Computed values

AuAg₄Sn, (010) surface slab, ≈9-Å-thick layer with the outermost Sn substituted by In, indices in the ordered crystal's lattice basis / HSEsol / calculated band gap Eg: 0.0 eV
Nb₄SiBi₂, (100) surface slab, ≈10-Å-thick layer with the outermost Nb substituted by Ti, indices in the ordered crystal's lattice basis / HSE06 / calculated band gap Eg: 0.0 eV
CaLa2Ni2 [Cmmm], (100) surface, 4.1 Å film / HSE06 / calculated band gap Eg: 0.0 eV
PbSnO₃ [C2/m] / HSE06 / calculated band gap Eg: 3.1 eV; vs experiment: PbSnO3 (Fd-3m): band gap 2.8 eV (powder, UV-vis diffuse reflectance)
Cu₂Al₅(110) [I4/mmm], 9.9 Å thick / GAM / calculated band gap Eg: 0.0 eV
CaLaCuGa, (110) surface slab, ca. 10 Å thick, outermost calcium exchanged for strontium / HISS / calculated band gap Eg: 0.0 eV
FePt₂Ni₈ [C2/m] / HSE06 / calculated band gap Eg: 0.0 eV
NbNiSi(100) [P4/nmm], 5.3 Å thick / HSE06 / calculated band gap Eg: 0.0 eV
CaTiIr₂Ge [I4̄m2] / HSE12s / calculated band gap Eg: 0.0 eV
Mn₂CrGeN(100) [I4/mcm], 10.3 Å thick / HSE06 / calculated band gap Eg: 0.0 eV
Pb₆S₅Te(010) [C2/m], 12.8 Å thick / sX-LDA / calculated band gap Eg: 1.4 eV
Al5As3Sb2 [Cm], (010) surface, 4.2 Å film / HSE06 / calculated band gap Eg: 2.3 eV
MnGa3 [Fmmm] / HSE06 / calculated band gap Eg: 0.0 eV
SrSnS3 [R-3], (11-20) surface, 13.6 Å film / PBEsol / calculated band gap Eg: 1.3 eV
Cu2ZnSiSe4 [Fmm2] / PBEsol+SOC / calculated band gap Eg: 0.3 eV; vs experiment: Cu2ZnSiSe4 (wurtz-stannite, Pmn21): band gap 2.2 eV (300 K, indirect)
InSb3STe5 [Cm], sheet, 1 layer / HISS / calculated band gap Eg: 0.9 eV
LiScI4 [C2/m], sheet, 2 layers / rVV10 / calculated band gap Eg: 1.4 eV
Ti₂SnO₆ [P3̄1m] / optPBE-vdW / calculated band gap Eg: 2.0 eV
ZnTa₂N₄ [Fd3̄m] / mBEEF / calculated band gap Eg: 0.5 eV
Y4AuAl3 [P4/mmm] / HSE06 / calculated band gap Eg: 0.0 eV
YSn3, (111) film, about 11 Å thick, with Pd for the outermost Sn / PBEsol / calculated band gap Eg: 0.0 eV
NbPt₃, (100) surface slab, ca. 9 Å thick, outermost platinum exchanged for palladium / HSE03 / calculated band gap Eg: 0.0 eV
YbAu2Si2 [I4/mmm], (100) surface, 4.3 Å film / r2SCAN / calculated band gap Eg: 0.0 eV
CrIr₅(010) [Cmmm], 5.7 Å thick / HSE06 / calculated band gap Eg: 0.0 eV
W₂TiSiC₄ [P3m1] / HSE06 / calculated band gap Eg: 0.0 eV
Hf₂FeCu [P4/mmm] / HSE12 / calculated band gap Eg: 0.0 eV
Cu₂Sb₂S₅ [C2/m], freestanding sheet, 1L nanosheet / r2SCAN+D3(BJ) / calculated band gap Eg: 0.0 eV
SrCuAs(112̄0) [P6̄m2], 10.4 Å thick / r2SCAN+SOC / calculated band gap Eg: 0.2 eV
ScInS₃ [Cmc2₁] / HISS / calculated band gap Eg: 3.3 eV
Ca3N2 [P-3m1], (11-20) surface, 5.8 Å film / PBEsol / calculated band gap Eg: 0.5 eV; vs experiment: bulk Ca3N2 (α, anti-bixbyite, Ia-3): band gap 1.55 eV
Ca₂Ni [P1̄] / vdW-DF2 / calculated band gap Eg: 0.0 eV
Cd₂Hg₄S₃Se₃ [Cm] / SOGGA11-X / calculated band gap Eg: 2.1 eV